1. Eu (europium) (P6_3/mmc): SevenNet-l3i5 (machine-learned potential) arithmetic mean of the Voigt and Reuss shear moduli 6.30 GPa, E_VRH 16.66 GPa, elastic modulus C11 24.58 GPa, elastic modulus C12 13.84 GPa, elastic modulus C13 9.46 GPa, elastic modulus C33 25.15 GPa; vs measured: Eu (Im-3m): Young's modulus 18.2 GPa (CRC handbook value); Eu (bcc, Im-3m): shear modulus 7.9 GPa (300 K)
2. CuNpPO (P4/nmm), +0.8% uniaxial deformation along [001]: DFT (r2SCAN) total magnetic moment per atom 0.76 μ_B/atom
3. CuCoO3 (C2/m): hybrid DFT (HSE06) calculated bandgap energy 0.00 eV
4. RuNiIr6Rh4 (P-1): DFT (r2SCAN) density of states within about 0.4 eV of the Fermi energy 1.101 states/eV per atom
5. GaNaSb (C2/m): PET-OMat-S (machine-learned potential) arithmetic mean of the Voigt and Reuss shear moduli 7.42 GPa, E_VRH 20.12 GPa, isotropic Poisson ratio (VRH) 0.355, isotropic aggregate VP 2.844 km/s, transverse wave speed cT in a polycrystalline solid 1.348 km/s, Debye temperature ΘD from the average sound velocity 146.9 K
6. chloranil (C6Cl4O2): GAM (remark: doubtful) direction-averaged hole mass mh (harmonic mean) 2.846 m₀
7. Ti3Te4 (R-3), biaxially strained by +1% in the (0001) plane: DFT-PBEsol cell volume per atom 27.2 Å³ per atom
8. SrSiF6 (R-3): DFT (LDA) average electron effective mass 0.53 m₀
9. GaIn4Ti5 (P4/mmm), -3% uniaxial deformation along [110]: DFT-PBEsol cell volume per atom 17.6 Å³ per atom
10. Pt5PdFe3Mn (Pmm2), fixed MnFe3PdNi5 cell: MACE-MPA-0 (machine-learned potential) arithmetic mean of the Voigt and Reuss shear moduli 200.1 GPa, E_VRH 524.7 GPa, isotropic Poisson ratio (VRH) 0.311, isotropic aggregate VP 6.338 km/s, transverse wave speed cT in a polycrystalline solid 3.318 km/s, Debye temperature ΘD from the average sound velocity 483.8 K
11. Al2In4N3P3 (P3m1): PET-OMat-S (machine-learned potential) arithmetic mean of the Voigt and Reuss shear moduli 30.22 GPa, E_VRH 81.15 GPa, elastic modulus C11 117.4 GPa, elastic modulus C12 62.97 GPa, elastic modulus C13 63.63 GPa, elastic modulus C33 168.3 GPa
12. RbCs2AsF6 (Fm-3m): hybrid DFT (HSE06) lattice parameter a 9.497 angstrom, volumetric mass density 4.189 g/cm3, mean nearest-neighbour (NN) spacing 2.382 angstrom